HSE06 gives GaCa2Sr [P4mm] a density of states within about 0.2 eV of the Fermi level of 0.672 states/eV per atom and a mean Fermi velocity of 3.824 10⁵ m/s.
HSE06 gives Be2PbSnSeTe3 [Pm] a density of 5.997 g/cm³, a mean distance to the nearest neighbour of 2.532 Å, a lattice constant a of 6.948 Å, a lattice constant b of 4.013 Å, a lattice constant c of 8.319 Å and a β of the conventional cell of 105.9 °.
r2SCAN+D3(BJ)-ATM predicts that ZnTi2La [P4/mmm] has a mean Fermi velocity of 2.848 10⁵ m/s.
HSE06 gives Ni5Fe4 [I4/mmm] (remark: doubtful: it relaxed to a cell whose proportions differ from the given one's by over 8%) a volume of 12 Å³ per atom.
HSE06 gives Zn3Sr2BaO6 [C2] (pressurized to 3 GPa) a computed band gap of 4.0 eV.
PBEsol gives HgZn5Te6 [C222] (remark: doubtful) a static dielectric constant of 13.
HSE06 gives Sn3Ag2Ba [P6/mmm] a computed band gap of 0.0 eV.
MACE-MPA-0 (machine-learned potential) gives Nb3Al5 [Fmm2] a formation energy of -0.2 eV per atom.
HSE06 predicts that Ru4ZrMg [F-43m] (under biaxial strain of +1% in the (001) plane) has a lowest optical phonon at the zone centre (negative if imaginary) of -37.08 cm⁻¹.
HSE06 predicts that silver thioaluminate [P3m1] has a lattice constant a of 3.519 Å, a lattice constant c of 6.858 Å, a density of 4.492 g/cm³, a mean distance to the nearest neighbour of 2.413 Å and a mean distance from Al to its 6 nearest neighbours of 2.419 Å. Experiment gives it a = 3.5, c = 6.84 Å (diffraction). Experiment gives AgAlS2 (chalcopyrite, I-42d) a density of 3.94 g/cm³.
WC predicts that Al4PdNiRu4 [Amm2] has a density of states within about 0.2 eV of the Fermi level of 1.092 states/eV per atom.
mBJ predicts that Ga4C2SSe [I-4] has a mean electron effective mass of 0.34 electron masses.
HSE06 predicts that ScAgCs2Br6 [Fm-3m] has a formation energy of -1.7 eV per atom.
PET-OMat-S (machine-learned potential) gives BiLi4K2As [Pmm2] a bulk modulus of 17 GPa.
r2SCAN+rVV10 gives MoTiS3Se [P3m1] (+2.25% [11-20] uniaxial strain, lateral dimensions fixed) a computed band gap of 0.0 eV.
PBEsol predicts that AlGa2PdPt2Ti3 [Amm2] has a formation energy of -0.8 eV per atom.
r²SCAN predicts that Ti2HfC2 [R-3m] has a lattice constant a of 3.163 Å, a lattice constant c of 22.76 Å, a density of 7.536 g/cm³ and a mean distance to the nearest neighbour of 2.150 Å.
GW (G0W0 from PBE) gives GaAl3N4 [R3m] (+2% biaxial strain in the (0001) plane, other dimensions held) a computed smallest direct gap of 4.272 eV. Experiment gives GaAl3N4 (alloy, P63mc) a band gap of 5.2 eV (film, doped, 295 K, photoluminescence).
r2SCAN+D3(BJ) predicts that Al3PdTi2 [R-3m] (in the Zr2PdAl3 lattice) has a density of states within about 0.2 eV of the Fermi level of 0.498 states/eV per atom, a spin polarisation near the Fermi level of -12.97 % and a largest spin moment on one atom of 1.085 μB.
PBEsol gives ZnHg2CdTe4 [Cm] a formation energy of -0.3 eV per atom.
r2SCAN+SOC predicts that Al3Ga2P2N3 [R3m] (remark: doubtful: it includes the strain energy of another functional's geometry) has a formation energy of -0.6 eV per atom.
rVV10 predicts that α-O [C2/m] (at 6 GPa) has a computed band gap of 0.2 eV.
PET-MAD-S 1.6 (machine-learned potential) predicts that In2Ga2AlSb5 [R3m] has a bulk modulus of 46 GPa.
PBEsol gives elpasolite-type GaK2NaF6 [Fm-3m] a mean electronic relative permittivity of 2.080, a long-wavelength refractive index (mean over directions) of 1.442 and a birefringence (extraordinary less ordinary index) of 0.000.